tetragonal titanium hydride was studied in DFT (PBEsol), where its mean density of states in a window of roughly ±0.2 eV centred on EF equals 0.380 states/eV per atom, its average Fermi velocity equals 2.496 10⁵ m/s, its G_Hill equals 25.63 GPa, its Hill-averaged Young's modulus equals 72.76 GPa, its c11 equals 235.2 GPa and its c12 equals 111.1 GPa.

ordered Ge₀.₅Si₀.₅O₂ (#65) was studied in DFT (PBE), where its formation enthalpy equals -2.09 eV/atom.

intermetallic Hf₃Zn (#25) was studied in DFT (PBE) (remark: doubtful: it includes the strain energy of another functional's geometry), where its formation enthalpy equals 0.03 eV/atom.

Within DFT-LDA, ordered Ta₀.₅Nb₀.₅WO₄ (#65) is found to have a unit-cell parameter a of 6.914 Å, a cell length b of 6.962 Å, a unit cell dimension c of 5.586 Å, a calculated density of 9.505 g cm⁻³ and a mean NN distance of 1.986 Å.

vanadium aluminum oxide (VAlO₃) (#161) (spins antiparallel between neighbouring (0001) planes) was studied in DFT-LDA, where its largest atomic spin magnetic moment equals 1.609 Bohr magnetons and its energy relative to the solution obtained from ferromagnetic initial spins equals 131.1 meV per V atom.

nickel oxide (NiO) (#166) ((11-20)-plane biaxial strain: +3%) was studied in DFT (PBEsol), where its magnetic moment per atom equals 0.00 μ_B/atom.

Sn2TiSiO8 (Cmm2) was studied in DFT (PBEsol), where its static εr equals 20.4.

Within SevenNet-l3i5 (machine-learned potential), calcium cadmium oxide (CaCdO₂) (#123) is found to have a mean atomic volume of 14.8 Å3/atom.

Ga₂NP (#156) was studied in PET-MAD-S 1.6 (machine-learned potential), where its bulk modulus K equals 117 GPa.

hexagonal pentamolybdenum trisilicide (-3% [0001] uniaxial strain) was studied in DFT (PBE), where its mean density of states in a window of roughly ±0.4 eV centred on EF equals 0.796 states/eV per atom, its energy difference ΔE with respect to the unstrained lattice equals 14.85 meV/atom and its uniaxial stress σ (positive in tension) equals -10.75 GPa.

Within DFT (PBEsol), tetragonal PbTiO3 (P4mm) (+2% biaxial strain in the (110) plane, other dimensions held) is found to have a mean NN distance of 1.993 Å, a shortest Ti–neighbor distance in the first coordination shell of 1.748 Å and a largest Ti–ligand distance in the first coordination shell of 1.992 Å.

Ba2ZrSnSe6 (P4/mmm) was studied in DFT (PBEsol), where its mean density of states in a window of roughly ±0.2 eV centred on EF equals 0.404 states/eV per atom.

hafnium platinum silicide (HfPtSi) (#62) ((001)-plane biaxial strain: +2.4%) was studied in DFT (PBEsol), where its unit-cell parameter a equals 6.682 Å, its cell length b equals 3.958 Å, its unit cell dimension c equals 7.372 Å, its calculated density equals 13.69 g cm⁻³, its mean NN distance equals 2.546 Å and its shortest Hf–neighbor distance in the first coordination shell equals 2.729 Å. In experiments on HfPtSi (Pnma), a = 6.55, b = 3.881, c = 7.505 Å (quoted from experiment, on the paper's own axes).

NiAs-type chromium monotelluride (#194) was studied in DFT (PBE) (remark: not the ground state), where its mean density of states in a window of roughly ±0.2 eV centred on EF equals 1.233 states/eV per atom and its largest atomic spin magnetic moment equals 3.348 Bohr magnetons. In the lab, it shows an ordered moment of 2.45 μB (NiAs type, for Cr).

ordered K₀.₅Li₀.₅S (#156) was studied in PET-OMat-S (machine-learned potential), where its formation enthalpy equals -0.81 eV/atom.

Within AM05, ordered Zr₀.₅Ti₀.₅VSi₂ (#25) is found to have a mean density of states in a window of roughly ±0.2 eV centred on EF of 0.597 states/eV per atom.

Au₂ZnSiSe₄ (#82) was studied in PET-OMat-S (machine-learned potential), where its formation enthalpy equals -0.26 eV/atom.

Within DFT-LDA, molybdenum vanadium oxide (MoV₃O₈) (#12) ((001)-plane biaxial strain: +1.5%) is found to have a mean density of states in a window of roughly ±0.4 eV centred on EF of 0.676 states/eV per atom, a spin polarization P close to the Fermi level of 48.72 % and a largest atomic spin magnetic moment of 1.272 Bohr magnetons.

Within PET-MAD-S 1.6 (machine-learned potential), CsRbPb2Sn2O7 (P3) (+2% uniaxial strain along [1-100]) is found to have a mean atomic volume of 22.2 Å3/atom.

Within PBE+D3(BJ), tantalum molybdenum sulfide (TaMoS₄) (#187) ((0001)-plane biaxial strain: +3.6%) is found to have a mean density of states in a window of roughly ±0.2 eV centred on EF of 0.416 states/eV per atom, an energy difference ΔE with respect to the unstrained lattice of 35.53 meV/atom and an average of the two in-plane principal stresses (tension taken as positive) of 8.507 GPa.

ordered In₀.₆₂₅Ga₀.₃₇₅Te₀.₃₇₅Se₀.₆₂₅ (#8) (-1% [010] uniaxial strain) was studied in DFT-LDA, where its energy difference ΔE with respect to the unstrained lattice equals 0.571 meV/atom and its uniaxial stress σ (positive in tension) equals -0.647 GPa.

Within DFT (PBE), ordered In₀.₄Ga₀.₆P (#160) is found to have a theoretical VBM–CBM gap of 0.84 eV. In experiments on In0.4Ga0.6P (alloy, F-43m), the band gap is 1.85 eV (approximate; 30-35 nm film made by In ion implantation of GaP(111) and annealing).

Within DFT (PBEsol), ordered MgTi₀.₅Hf₀.₅O₃ (#146) (remark: doubtful) is found to have a hole conductivity effective mass (directional harmonic mean) of 2.849 m₀.

ordered GaAs₀.₅Sb₀.₅ (#156) (lattice fixed to that of Al₂AsSb) was studied in DFT (PBEsol), where its mean NN distance equals 2.520 Å and its average of the 4 shortest interatomic distances from the Ga site equals 2.568 Å.